First-principles data

compound	space group	system	method	remark	result	experiment
B1 CdO	-	under uniaxial strain of -3% in the [001] direction	HSE06	doubtful	calculated minimum direct band gap 2.184 eV	unstrained CdO (rock salt, Fm-3m): smallest direct gap = 2.3 eV
cotunnite HfO2	Pnma	-	DSH	-	calculated minimum direct band gap 5.539 eV; median energy of optical transitions 11.20 eV	HfO2 (monoclinic, P21/c): smallest direct gap = 5.61 eV (powder, 300 K, diffuse reflectance)
C8H10N14O4	P-1	-	PBEsol0	-	calculated minimum direct band gap 4.095 eV	-
CdTiO3	I4/mcm	-	TPSS	-	calculated minimum direct band gap 1.887 eV	CdTiO3 (Pnma): band gap = 2.8 eV (powder, diffuse reflectance)
ZnAl2S4	P-3m1	-	B1WC	-	calculated minimum direct band gap 2.067 eV	-
Bi2O2S	Pnnm	(100)-plane biaxial strain: +1.5%	r²SCANh	-	calculated minimum direct band gap 2.121 eV	-
In2TeSe	P3m1	-	HSE06+D3	-	calculated minimum direct band gap 0.929 eV	-
SrMgPF	P4/nmm	-	DD-PBE0	-	calculated minimum direct band gap 2.743 eV	-
SeO3	Cmcm	-	r²SCANh	-	calculated minimum direct band gap 3.862 eV	-
AgCuAl2S4	I-42m	(001) biaxial strain, ε∥ = +1.5%, ε⊥ = 0	HSE06	-	calculated minimum direct band gap 2.483 eV; mh* (harmonic average over directions) 0.661 mₑ; strain energy 4.147 meV/atom; mean in-plane stress (negative in compression) 2.425 GPa	-
Sn2GeSiO8	I-4	-	r2SCAN	-	calculated minimum direct band gap 2.404 eV	-
C8H7SbO2	P2_1	-	N12	-	calculated minimum direct band gap 2.309 eV	-
In3AlP3As	Amm2	-	sX-LDA	-	calculated minimum direct band gap 0.988 eV	-
C20H17N3O3	P1	under 1.5 GPa pressure	PBEsol+D3(BJ)	-	calculated minimum direct band gap 2.693 eV	-
Li6PO5I	F-43m	-	GW (G0W0@HSE06)	-	calculated minimum direct band gap 8.393 eV	-
In4Se5S3	Cm	ordering with Cm symmetry, 44% of pairs unlike	LDA	doubtful: the gap is so narrow that the bands may be crossed or inverted	calculated minimum direct band gap 0.132 eV	-